First-principles data

DFT-LDA predicts that ZrGeO4 (P-4m2) (pressure: 12 GPa) has an electron effective mass of 0.27 mₑ. SevenNet-l3i5 (machine-learned potential) predicts that PbCdS2 (R3m) has a formation energy of -0.49 eV per atom. PET-OMat-S (machine-learned potential) predicts that C15 MgZn2 (Fd-3m) has a cell volume per atom of 16.7 A^3/atom. Experimentally, MgZn2 (P63/mmc) has a volume of 16.23 Å³/atom (diffraction). GGA-PBE predicts that HInO2 (Pmn21) (pressure: 10 GPa) has a cell volume per atom of 9.7 A^3/atom. In the lab, HInO2 (Pmn21) at ambient pressure shows a volume of 9.80 Å³/atom (diffraction). GGA-PBE predicts that BaPbZr2O6 (Amm2) has a cell volume per atom of 15.0 A^3/atom. GFN1-xTB (tight binding) predicts that NbMoS3Se (P3m1) (pressure: 6 GPa) has a near-Fermi-level density of states (DOS, window half-width ≈ 0.4 eV) of 0.521 states/eV per atom. PBE0 predicts that Hg2SeTe (P3m1) (remark: doubtful: the cells may be in different spin or electronic states, so their differences needn't come from the stated change) has a computed Eg of 0.64 eV. revPBE predicts that a freestanding sheet of CoRhS2Br2 (remark: doubtful) has a work function Φ of 5.78 eV.